PBEsol predicts that TiTaMn4 [P-3m1] (remark: doubtful) has a magnetization M of 0.1 Bohr magnetons per atom.
rMS-RPBEl gives La2VNiO6 [R-3] (remark: not the ground state) a magnetization M of 0.3 Bohr magnetons per atom.
PBEsol gives Hf3Cr2In3 [Immm] (spins ferromagnetic) a magnetization M of 0.5 Bohr magnetons per atom.
ωB97X predicts that Cs2LiCrH6 [P-3m1] (spins alternating (10-10) planes) has a magnetization M of 0.0 Bohr magnetons per atom.
PBEsol predicts that tetragonal Sr2FeMoO6 [I4/m] has a magnetization M of 0.4 Bohr magnetons per atom. Experiment gives Sr2FeMoO6 (I4/m) a saturation moment per atom of 0.38 μB (B-site ordered tetragonal double perovskite, ceramic, 5 K, SQUID magnetometry).
PBEsol+U+SOC gives UPdAs2 [P4/nmm] a magnetization M of 0.2 Bohr magnetons per atom.
rMS-RPBEl gives MnRh2In [P4/mmm] (+2% biaxial strain in the (001) plane, other dimensions held) a magnetization M of 1.2 Bohr magnetons per atom.
LDA predicts that Sr3RuFe2Se9 [P-3m1] has a magnetization M of 0.3 Bohr magnetons per atom.
r2SCAN predicts that ZrFeCo4 [F-43m] (-3.6% biaxial strain in the (001) plane, other dimensions held) has a magnetization M of 1.4 Bohr magnetons per atom.
r2SCAN gives MnCoGe [P63/mmc] (-0.75% uniaxial strain along [11-20]) a magnetization M of 1.4 Bohr magnetons per atom. In experiments on unstrained MnCoGe (Ni2In type, P63/mmc), the saturation moment per atom is 0.92 μB.
PBEsol predicts that Fe4Ni5 [I4/mmm] has a magnetization M of 1.5 Bohr magnetons per atom.
r2SCAN gives NiRu3Co2 [Amm2] (+4.5% biaxial strain in the (100) plane, other dimensions held) a magnetization M of 0.8 Bohr magnetons per atom.
r2SCAN+SOC predicts that Cu3Au-type Ni3In has a magnetization M of 0.2 Bohr magnetons per atom.
PBEsol+SOC predicts that TaFe7 [Fm-3m] (on the lattice of TaPd7) has a magnetization M of 2.1 Bohr magnetons per atom.
PBE+U gives Na3V2MnO6 [P-1] a magnetization M of 0.0 Bohr magnetons per atom.
TPSS gives CrMnPd6 [P4/mmm] a magnetization M of 0.9 Bohr magnetons per atom.
HISS gives infinite-layer LaNiO2 (+0.8% uniaxial strain along [001]) a magnetization M of 0.2 Bohr magnetons per atom.
OFR2 predicts that Mn3AuN [P-4m2] (+3% biaxial strain in the (110) plane) has a magnetization M of 0.0 Bohr magnetons per atom.
vdW-DF2 predicts that InMn2Rh3 [P4/mmm] has a magnetization M of 1.4 Bohr magnetons per atom.
r2SCAN+rVV10 predicts that HgMnH6 [C2/m] has a magnetization M of 0.4 Bohr magnetons per atom.
r2SCAN gives GdAgSe2 [I41md] a magnetization M of 1.8 Bohr magnetons per atom.
r2SCAN predicts that Ta3Nb2CrC6 [P3m1] has a magnetization M of 0.2 Bohr magnetons per atom.
PBEsol gives Co3Pt2Al3 [R-3m] (on the lattice of Co3Pt2Ni3) a magnetization M of 0.5 Bohr magnetons per atom.
LDA predicts that Ca3IrO6 [Fm-3m] has a magnetization M of 0.0 Bohr magnetons per atom.